With BLYP, we obtain for TiBr2 (P-3m1) (remark: it relaxed far from the starting structure) a length of lattice vector a of 3.914 Å and a c-axis lattice parameter of 12.343 Å. When TiBr2 (P-3m1) is measured, a = 3.629, c = 6.492 Å (CdI2 type).

Calculations on Hg3Se2Br2 (C2/m) with RPBE (remark: it relaxed far from the starting structure) yield a length of lattice vector a of 20.800 Å, a unit-cell edge length b of 10.412 Å, a c-axis lattice parameter of 10.274 Å and an angle β between lattice vectors a and c of 88.18 degrees. In the lab, Hg3Se2Br2 (C2/m) shows a = 17.529, b = 9.408, c = 9.775 Å (on the paper's own axes).